{"formula": "vacancy-ordered double perovskite rubidium hexachlorotellurate", "sg": "Fm3̄m", "xc": "DFT (PBE)", "volume [Å³ per atom]": 32.8, "observed": "volume 29.66 Å³/atom (diffraction)"}
{"formula": "Na₃Mn₂PdO₆", "sg": "C2/m", "xc": "PBE+U", "lattice constant a [Å]": 5.570, "lattice constant b [Å]": 9.222, "lattice constant c [Å]": 5.757, "β of the conventional cell [°]": 110.5}
{"formula": "SrGa2O4", "sg": "Cc", "xc": "DFT (PBEsol)", "mean distance from the Sr site to its 3 nearest neighbours [Å]": 2.531}
{"formula": "HfTaFe₄", "sg": "P6₃mc", "xc": "DFT (PBE)", "volume [Å³ per atom]": 13.5}
{"formula": "Ni4GeSi", "sg": "Pmc21", "xc": "DFT (PBEsol)", "lattice constant a [Å]": 3.742, "lattice constant b [Å]": 7.108, "lattice constant c [Å]": 4.984, "density [g/cm³]": 8.404, "mean distance to the nearest neighbour [Å]": 2.319}
{"formula": "Y₂Sc₅N₇", "sg": "R3̄m", "xc": "PET-MAD-S 1.6 (machine-learned potential)", "volume [Å³ per atom]": 12.2}
{"formula": "Mg₆SeSTe₄", "sg": "P3", "xc": "SevenNet-l3i5 (machine-learned potential)", "elastic constant C44 [GPa]": 13.02, "Poisson's ratio (Hill average)": 0.324, "longitudinal speed of sound in a polycrystal [km/s]": 3.979, "transverse speed of sound in a polycrystal [km/s]": 2.031, "elastic Debye temperature [K]": 215.5}
{"formula": "GdAuIn", "sg": "P6̄2m", "xc": "WC", "net moment [μB per atom]": 2.38}
{"formula": "Ni3Sn2Sb2", "sg": "C2/m", "case": "+2% biaxial strain in the (100) plane", "xc": "DFT (PBEsol)", "density of states within about 0.2 eV of the Fermi level [states/eV per atom]": 0.436, "energy relative to the unstrained cell [meV/atom]": 7.193, "mean in-plane stress, positive in tension [GPa]": 3.175}
{"formula": "copper gallium telluride", "sg": "R3m", "case": "on the lattice of CuAlTe2", "xc": "RPBE", "calculated band gap [eV]": 0.00, "observed": "unstrained CuGaTe2 (chalcopyrite, I-42d): band gap 1.23 eV"}
{"formula": "RbCaBr₂I", "sg": "Pmma", "case": "+2.4% uniaxial strain along [001], other dimensions held", "xc": "DFT (PBE)", "mean electron mass [electron masses]": 0.36}
{"formula": "Ge₃C₅", "sg": "P4̄3m", "xc": "HSEsol", "calculated smallest direct gap [eV]": 2.421}
{"formula": "HfTa₃NbC₅", "sg": "Imm2", "xc": "DFT (PBE)", "longest distance from Nb to its first shell of neighbours [Å]": 2.255}
{"formula": "TiSi₃O₈", "sg": "C2", "xc": "DFT (PBEsol)", "remark": "doubtful", "calculated smallest direct gap [eV]": 4.503}
{"formula": "Fe₃Co", "sg": "Pm3̄m", "case": "on the lattice of Fe3Pt", "xc": "DFT-LDA", "net moment [μB per atom]": 2.34, "observed": "unstrained Fe0.75Co0.25 (alloy, Im-3m): saturation moment per atom 2.45 μB (magnetization)"}
{"formula": "cubic indium germanate", "case": "+3.6% biaxial strain in the (001) plane", "xc": "HSE06@PBE", "calculated band gap [eV]": 2.30, "observed": "unstrained In2Ge2O7 (C2/m): band gap 4.43 eV"}
{"formula": "Co2NiAl", "sg": "Pmmm", "case": "on the lattice of Co2PtAl", "xc": "WC", "net moment [μB per atom]": 0.74}
{"formula": "Cu₃CS", "sg": "Pmmm", "xc": "DFT (PBE)", "volume [Å³ per atom]": 12.9}
{"formula": "SiSe2", "sg": "P3121", "case": "+0.5% biaxial strain in the (0001) plane", "xc": "GW (G0W0 from PBEsol)", "calculated smallest direct gap [eV]": 2.488}
{"formula": "ordered In₀.₅Ga₀.₂₅Al₀.₂₅N", "sg": "Pm", "case": "+1% uniaxial strain along [010]", "xc": "PET-OMat-S (machine-learned potential)", "volume [Å³ per atom]": 13.6}
{"formula": "ordered W₀.₅Mo₀.₅S₀.₂₅Se₁.₇₅", "sg": "Pm", "case": "+3% biaxial strain in the (001) plane", "xc": "GFN1-xTB (tight binding)", "remark": "doubtful: it relaxed to a cell whose proportions differ from the given one's by over 8%", "hole mass (harmonic mean over directions) [m_e]": 0.572, "energy relative to the unstrained cell [meV/atom]": 18.44, "mean in-plane stress, positive in tension [GPa]": 4.917}
{"formula": "R8 silicon", "case": "at 2.5 GPa", "xc": "DFT (PBE)", "volume [Å³ per atom]": 17.8, "observed": "Si (Fd-3m) at ambient pressure: volume 20.02 Å³/atom (298 K, diffraction)"}
{"formula": "Zr4Nb3N7", "sg": "C2/m", "xc": "r2SCAN meta-GGA", "volume [Å³ per atom]": 11.6}
{"formula": "Co₂PtNi₂", "sg": "R3m", "case": "+2.4% biaxial strain in the (0001) plane", "xc": "LDA (VWN)", "net moment [μB per atom]": 0.99}